Computed values

HSE03 predicts that TaCo2B2 in I4/mmm, tetragonal (ε_biax = -0.75% in the (110) plane) has a near-Fermi-level density of states (DOS, window half-width ≈ 0.2 eV) of 0.353 states/eV per atom, an E_strain of 2.449 meV/atom and an average in-plane stress (tensile positive) of -5.680 GPa.

HISS gives ScZr2Al6 in P6/mmm, hexagonal a calculated Eg of 0.00 eV.

PET-OMat-S (machine-learned potential) predicts that wurtzite-derived BeSiN2 (external pressure of 10 GPa) has a cell volume per atom of 8.2 Å3/atom. Experimentally, BeSiN2 (Pna21) at ambient pressure has a volume of 8.36 Å³/atom (diffraction).

r2SCAN meta-GGA gives NaTe in Pbam, orthorhombic a crystal density of 4.324 g/cc, a mean NN distance of 3.055 Å, a lattice constant a of 4.824 Å, a lattice parameter b of 10.82 Å, a cell length c of 4.430 Å and an average Na-site bond length (11 nearest neighbors) of 3.422 Å.

DFT (PBEsol) predicts that Ba2SnF8 in C2/m, monoclinic has a Debye temperature derived from elastic moduli of 220.3 K.

DFT (PBEsol) gives PbSnTe2 in R3m, rhombohedral (+1.2% strain applied along the [1-100] axis) a min. optical phonon freq. at Γ (imag. as negative) of 51.93 cm^-1.

r2SCAN meta-GGA predicts that vacancy-ordered double perovskite Rb2WCl6 in Fm-3m has a near-Fermi-level density of states (DOS, window half-width ≈ 0.2 eV) of 1.279 states/eV per atom.

MACE-MPA-0 (machine-learned potential) gives Sc3AlO6 in R-3, rhombohedral a min. optical phonon freq. at Γ (imag. as negative) of 158.6 cm^-1.

HSE06 hybrid DFT gives Li3WO3F3 in R3, rhombohedral a calculated smallest direct gap of 6.501 eV, a G_VRH of 33.21 GPa, a Hill-averaged Young's modulus of 84.95 GPa, an elastic stiffness coefficient c11 of 120.8 GPa, an elastic stiffness coefficient c12 of 42.99 GPa and an elastic stiffness coefficient c13 of 29.70 GPa.

r2SCAN meta-GGA gives B2 FeSi a lattice constant a of 2.729 Å, a crystal density of 6.855 g/cc and a mean NN distance of 2.364 Å. In experiments on FeSi (P213), the density is 6.1 g/cm³. In experiments on FeSi (Pm-3m), a = 2.77 Å (film, X-ray diffraction).

r2SCAN meta-GGA predicts that NbPtGa in F-43m, cubic has a cell volume per atom of 18.2 Å3/atom.

RPA@r2SCAN gives HfPd in Cmcm, orthorhombic a heat of formation of -0.67 eV per atom. Experiment gives it a formation enthalpy of -134.8 kJ/mol (high-temperature mixing calorimetry at 1400 K).

r2SCAN meta-GGA predicts that Ga2AlNP2 in Imm2, orthorhombic (ε_biax = -3% in the (001) plane) has a longest center-to-vertex distance in the N coordination polyhedron of 2.072 Å and an ε⊥ (normal to the (001) plane) of 3.079 %.

HSE06 hybrid DFT gives InGaY4Sb6 in Cm, monoclinic a calculated Eg of 0.00 eV.

HSE06 hybrid DFT gives In3Al2As3P2 in Cm, monoclinic a calculated Eg of 1.60 eV.

r2SCAN+D3(BJ)+SOC predicts that ZrSi in P21/m, monoclinic has a near-Fermi-level density of states (DOS, window half-width ≈ 0.4 eV) of 0.313 states/eV per atom.

r2SCAN meta-GGA gives In3As2Sb in P31m, trigonal a heat of formation of -0.32 eV per atom.

r2SCAN meta-GGA gives NaBaLaI6 in P3, trigonal a min. optical phonon freq. at Γ (imag. as negative) of 42.62 cm^-1.

r2SCAN meta-GGA predicts that Cs2S2O5 in P1 (remark: doubtful) has an electron band mass of 3.06 m0.

DFT (PBEsol) predicts that MgZn2S2Se in P3m1 (-0.5% biaxial strain in the (0001) plane) has an ε⊥ (normal to the (0001) plane) of 0.355 %.

PET-OMat-S (machine-learned potential) gives SrHSBr in P63mc, hexagonal a heat of formation of -1.46 eV per atom.

PBEsol+U predicts that Au2InGaSe4 in I-4, tetragonal has a cell volume per atom of 25.6 Å3/atom.

DFT (PBEsol) predicts that Ti2PtAu in P4/mmm, tetragonal has a near-Fermi-level density of states (DOS, window half-width ≈ 0.2 eV) of 1.064 states/eV per atom, a Fermi velocity averaged over the Fermi surface of 3.862 10⁵ m/s, a G_VRH of 75.07 GPa, a Hill-averaged Young's modulus of 199.1 GPa, an elastic stiffness coefficient c11 of 243.3 GPa and an elastic stiffness coefficient c12 of 159.6 GPa.

DFT (PBEsol) gives HfZrMo4 in F-43m a cell volume per atom of 17.7 Å3/atom.